Computed values

MoRuNi₂ (space group Pmmm, orthorhombic) | GGA-PBEsol | density: 10.60 g/cm³ | mean distance to the nearest neighbour: 2.524 Å | lattice constant a: 2.591 Å | lattice constant b: 3.740 Å | lattice constant c: 5.084 Å | mean distance from the Ru site to its 12 nearest neighbours: 2.587 Å
NiAs-type VP (space group P63/mmc) | r²SCAN (remark: doubtful) | mean Fermi velocity: 2.364 10⁵ m/s
TiO2 (space group Pnma), -1.5% biaxial strain in the (001) plane | GFN1-xTB (tight binding) (remark: doubtful: it relaxed to a cell whose proportions differ from the given one's by over 8%) | mean electron mass: 2.04 electron masses [measured: unstrained TiO2 (anatase, I41/amd): electron mass = 1 m_e (smallest effective mass, slightly oxygen-deficient)]
ordered Mg₀.₇₅Zn₀.₂₅Se (space group P3m1, trigonal) | GGA-PBEsol | hole mass (harmonic mean over directions): 0.427 m_e
Li₂CdSnPb₂ (space group R3m, rhombohedral) | MACE-MPA-0 (machine-learned potential) | elastic constant C44: 8.01 GPa | Poisson's ratio (Hill average): 0.387 | longitudinal speed of sound in a polycrystal: 2.286 km/s | transverse speed of sound in a polycrystal: 0.983 km/s | elastic Debye temperature: 113.0 K
Pr₂Mn₁₅Ga₂ (space group R3̄m, rhombohedral) | GGA-PBE | lattice constant a: 8.765 Å | lattice constant c: 11.98 Å
NdRh3C (space group Pm-3m), +1.5% biaxial strain in the (001) plane | PET-OMat-S (machine-learned potential) | energy relative to the unstrained cell: 4.494 meV/atom | mean in-plane stress, positive in tension: 3.118 GPa
BiSbSe₃, ultrathin sheet, +1.2% biaxial strain in its plane | SevenNet-0 (machine-learned potential) | energy relative to the unstrained cell: 1.565 meV/atom | mean in-plane stress, positive in tension: 0.681 N/m
HfSnPtSe₆ (space group P3m1, trigonal), +2% uniaxial strain along [1-100] | HSEsol (remark: doubtful: the step to a band edge, which was taken from another method's bands, may not hold here) | computed band gap: 0.2 eV
Ta₄CN (space group P312, trigonal) | PET-OMat-S (machine-learned potential) | shear modulus (Hill average): 126.4 GPa | Young's modulus (Hill average): 328.9 GPa | energy relative to the P31m order: -25.22 meV/atom
ZnHg₃SeTe₃ (space group P4/mmm, tetragonal) | GGA-PBEsol | volume: 25 Å³ per atom
PbSnSeTe (space group R3m) | GGA-PBE | volume: 32 Å³ per atom
Ba3Cr8Bi4 (space group P63mc) | GGA-PBE | net moment: 0.6 μB per atom
InGaS₃ (space group Cm, monoclinic), +0.75% biaxial strain in the (010) plane | GGA-PBEsol | computed smallest direct gap: 1.174 eV [measured: unstrained InGaS3 (P61): band gap = 2.73 eV (imaging spectroscopic ellipsometry)]
PbTiO3 (space group R3m), +1% uniaxial strain along [0001] | GW (G₀W₀@PBE) | computed band gap: 3.7 eV
Cd2Sb2Te5 (space group P-3m1) | LDA (VWN) | computed band gap: 0.0 eV
SrMn₂As₂ (space group P3̄m1, trigonal), spins alternating (11-20) planes | HSE | largest spin moment on one atom: 4.216 μB [measured: SrMn2As2 (trigonal CaAl2Si2-type, P-3m1): ordered moment = 3.6 μB (for Mn, neutron diffraction)]
HfVW₂Si₄ (space group Pmm2, orthorhombic) | GGA-PBE | volume: 15 Å³ per atom
ordered Sn₀.₂₅Ge₀.₇₅ (space group P3̄m1, trigonal), -0.8% biaxial strain in the (0001) plane | GGA-PBEsol | lowest optical phonon at the zone centre (negative if imaginary): 35.53 cm⁻¹
WMoCuAl₅ (space group P4/mmm, tetragonal), +1.6% biaxial strain in the (001) plane | GGA-PBE (remark: doubtful) | density of states within about 0.2 eV of the Fermi level: 0.138 states/eV per atom | mean in-plane stress, positive in tension: 5.321 GPa
RbVCrO₆ (space group Imma, orthorhombic), at 6 GPa | B3LYP | computed smallest direct gap: 2.278 eV
Mg₂ZnO₃ (space group P3̄m1, trigonal), -2.4% uniaxial strain along [0001] | RPBE+D4 | energy relative to the unstrained cell: 4.931 meV/atom | uniaxial stress, positive in tension: -6.794 GPa
InAl₅ (space group C2/m, monoclinic) | SevenNet-0 (machine-learned potential) (remark: doubtful: it relaxed to a cell whose proportions differ from the given one's by over 8%) | shear modulus (Hill average): 11.98 GPa | Young's modulus (Hill average): 33.29 GPa
ZrWSi₂ (space group Pmmm, orthorhombic), at 9 GPa | r2SCAN+rVV10 | density of states within about 0.2 eV of the Fermi level: 0.508 states/eV per atom | mean Fermi velocity: 5.825 10⁵ m/s
anatase-type zirconium dioxide (space group I4₁/amd, tetragonal), -3% biaxial strain in the (110) plane, other dimensions held | GGA-PBE | mean electron mass: 0.57 electron masses
PbZnI4 (space group R-3m) | DFT-LDA | lowest optical phonon at the zone centre (negative if imaginary): 15.57 cm⁻¹
BiSbSTe₂ (space group R3m, rhombohedral) | r2SCAN+D4 | elastic constant C33: 35.06 GPa | elastic constant C44: 19.77 GPa | Poisson's ratio (Hill average): 0.307
NaCuSe (space group P4/nmm, tetragonal), +0.8% biaxial strain in the (110) plane | GGA-PBE (remark: without LO-TO splitting) | top optical phonon: 178 cm⁻¹
indium(I) bromide (InBr), ultrathin sheet | GLLB-SC | computed band gap: 4.1 eV
HfSnSeS₃, ultrathin sheet, +2% uniaxial strain along a shortest lattice vector, other dimensions held | CHGNet 0.3.0 (machine-learned potential) | energy relative to the unstrained cell: 1.407 meV/atom | uniaxial stress, positive in tension: 0.549 N/m
Ga4SeS3 (space group Pm) | GGA-PBEsol | transverse speed of sound in a polycrystal: 1.729 km/s | elastic Debye temperature: 202.0 K
Mg₂CdO₃ (space group C2/m, monoclinic), +0.75% biaxial strain in the (100) plane | DFT-LDA | volume: 10 Å³ per atom